Computed values

crystal	symmetry	system	expt.	method	remark	highest optical phonon frequency at Γ [1/cm]
Mg3Cu2O5	Immm, no. 71	-	-	MACE-MPA-0 (machine-learned potential)	without LO-TO splitting	472
wurtzite GaAs	P63mc	-2.25% uniaxial strain along [11-20], other dimensions held	GaAs (P63mc): highest zone-centre phonon = 267 cm⁻¹ (nanostructure, Raman scattering at room temperature)	bond-order (force field)	without LO-TO splitting	318
GeSe	-	2D sheet, in-plane εxx = εyy = -1.5%	-	PET-OMat-S (machine-learned potential)	without LO-TO splitting	228
NbP	I41md, no. 109	+1.5% uniaxial strain parallel to [001]	unstrained NbP (I41md): highest zone-centre phonon = 391 cm⁻¹ (single crystal, Raman at room temperature)	optB88-vdW	without LO-TO splitting	371
Ta2NbVO10	Pmm2	-	-	PBEsol	without LO-TO splitting	894
KInF4	I-4m2, no. 119	-	-	PBEsol	without LO-TO splitting	510
tiemannite (HgSe)	-	under biaxial strain of +2.4% in the (111) plane, other dimensions fixed	unstrained HgSe (F-43m): highest zone-centre phonon = 133 cm⁻¹ (90 K, Raman scattering)	PBE	without LO-TO splitting	101
Ba2Au3Bi3O8	R32, no. 155	-	-	MACE-MPA-0 (machine-learned potential)	without LO-TO splitting	399
NbSe2	-	sheet, +0.75% biaxial strain in its plane	-	PBE	without LO-TO splitting	279
VRuSi	F-43m	-	-	SevenNet-l3i5 (machine-learned potential)	without LO-TO splitting	376
PbCdTe2	P3m1, no. 156	-	-	PET-OMAD-S (machine-learned potential)	without LO-TO splitting	143
NbH	I4/mmm, no. 139	(001)-plane biaxial strain: +1.5%	-	r2SCAN	without LO-TO splitting	1794
ordered CdS0.125Se0.125Te0.75	Pmm2, no. 25	-	-	Stillinger-Weber (force field)	without LO-TO splitting	345
ScAl3O6	R3, no. 146	+3.6% uniaxial strain parallel to [0001]	-	rigid-ion Morse (force field)	without LO-TO splitting	848
Pt2ZnAg	P4/mmm, no. 123	-	-	MACE-MPA-0 (machine-learned potential)	without LO-TO splitting	177
hexagonal CdTe	-	-	CdTe (F-43m): highest zone-centre phonon = 141 cm⁻¹ (Raman scattering)	PBE	without LO-TO splitting	135
gamma-GaSe	R3m, no. 160	-	highest zone-centre phonon = 307.4 cm⁻¹ (γ, single crystal, 298 K, A1 mode, Raman scattering)	PET-MAD-S 1.6+D3(BJ) (machine-learned potential)	without LO-TO splitting	305
ordered In0.5Ga0.25Al0.25Sb	R3m, no. 160	-	-	MACE-MPA-0 (machine-learned potential)	without LO-TO splitting	291
PbSi3C4	P3m1, no. 156	-	-	PET-OMat-S+D3(BJ) (machine-learned potential)	without LO-TO splitting	902
In2Al4NAs5	P3m1, no. 156	-	-	GFN1-xTB (tight binding)	without LO-TO splitting	575
B1 LaP	-	-	-	PBE	without LO-TO splitting	151
ordered AlP0.5As0.5	P213, no. 198	-	-	GFN1-xTB (tight binding)	without LO-TO splitting	403
ordered ZnTe0.25Se0.75	P-43m, no. 215	-	-	PET-OMat-S+D3(BJ) (machine-learned potential)	without LO-TO splitting	207
AlNbO4	Pbcn	-	-	SevenNet-0 (machine-learned potential)	without LO-TO splitting	809